Computed values

optB88-vdW run on orthorhombic Si₄Ge₃Sn (space group Amm2), at 4 gigapascals finished: volume = 22.4 Å³/atom
r2SCAN meta-GGA run on monoclinic AlScLa₂O₆ (space group C2/m) finished: volume = 12.1 Å³/atom
r2SCAN meta-GGA run on tetragonal RuV₅Ge₂ (space group P4̄m2), uniaxially strained by -2.4% along [100] finished: density of states within about 0.2 eV of the Fermi level = 0.517 states/eV per atom, energy relative to the unstrained cell = 8.351 meV/atom, uniaxial stress, positive in tension = -8.608 GPa
r2SCAN+rVV10 run on FeBr3 (space group R-3), at 0.5 GPa finished: change in volume = -2.612 %
GGA-PBEsol run on monoclinic Ni₁₀Pd₄CoFe (space group C2/m) finished: density of states within about 0.4 eV of the Fermi level = 1.279 states/eV per atom, spin polarisation near the Fermi level = -52.01 %, largest spin moment on one atom = 2.728 μB
GW (G₀W₀@r2SCAN) run on monoclinic Sn₄HfS₈Se₂ (space group C2/m) finished: calculated smallest direct gap = 2.026 eV
GGA-PBEsol run on monoclinic Ni₃Pt₂Co₂ (space group C2/m), +2.4% axial strain along [010] at fixed cross-section finished: net moment = 0.91 μB/atom
mBJ run on CS2 (space group P42/mnm), at 2 GPa finished: calculated band gap = 2.82 eV
N12 run on antiperovskite Ba3SnO (space group Pm-3m), at 6 GPa finished: calculated band gap = 0.00 eV
PBEsol+DMFT run on tetragonal Ru₃WNbV (space group P4mm) finished: largest lasting moment of a d shell in the paramagnet = 0.169 μB, largest instantaneous moment of a d shell = 1.790 μB, mass enhancement of the quasiparticles = 1.139
WC run on Al3NP2 (space group P3m1) finished: energy of formation = -0.60 eV/atom
GGA-PBEsol run on triclinic SnSc₂TeSe₄ (space group P1) finished: calculated smallest direct gap = 1.131 eV
PBEsol+DMFT run on trigonal Cu₂Ni₃Ir (space group P3̄m1) finished: largest lasting moment of a d shell in the paramagnet = 0.214 μB, largest instantaneous moment of a d shell = 1.046 μB, mass enhancement of the quasiparticles = 1.551
HSE06+D3(BJ) run on S (space group C2221) finished: volume = 24.0 Å³/atom; vs expt.: S (Fddd): volume 25.78 Å³/atom (diffraction)
SCAN run on antiperovskite Lu3AlC (space group Pm-3m) finished: energy of formation = -0.56 eV/atom
GGA-PBEsol run on trigonal Al₄In₂Sb₃As₃ (space group P3m1) finished: energy of formation = -0.16 eV/atom
PET-OMAD-S (machine-learned potential) run on tetragonal NbTiSc₂Ge₂ (space group P4̄m2) finished: energy of formation = -0.75 eV/atom
PET-OMat-S (machine-learned potential) run on SrSn3Ti4O12 (space group Amm2), -0.5% uniaxial strain along [010] finished: volume = 14.1 Å³/atom
HSE06 hybrid DFT run on hexagonal SnMn₃ (space group P6₃/mmc) finished: density of states within about 0.2 eV of the Fermi level = 0.408 states/eV per atom, spin polarisation near the Fermi level = -29.23 %, largest spin moment on one atom = 3.581 μB; vs expt.: ordered moment 3 μB (for Mn, by neutron diffraction)
HSE06@PBE run on monoclinic Al₂ZnGeN₄ (space group Pm) finished: calculated band gap = 3.06 eV
PBEsol+DMFT run on tetragonal Ni₂PdPtFe₆ (space group P4mm) finished: largest lasting moment of a d shell in the paramagnet = 2.554 μB, largest instantaneous moment of a d shell = 2.773 μB
PET-OMat-S (machine-learned potential) run on tetragonal CoLiC₄O₄ (space group I4̄m2) (remark: without LO-TO splitting) finished: top optical phonon = 1981 cm-1
GGA-PBEsol run on cubic AuScCa₂S₆ (space group Fm3̄m), same cell size and shape as Ba₂ScAuS₆ finished: density of states within about 0.2 eV of the Fermi level = 0.598 states/eV per atom
r2SCAN meta-GGA run on bcc Y (space group Im-3m), at 2 GPa finished: elastic constant C44 = 19.51 GPa, Poisson's ratio (Hill average) = 0.423; vs expt.: Y (hcp, P63/mmc) at ambient pressure: Poisson's ratio 0.265 (production-grade metal)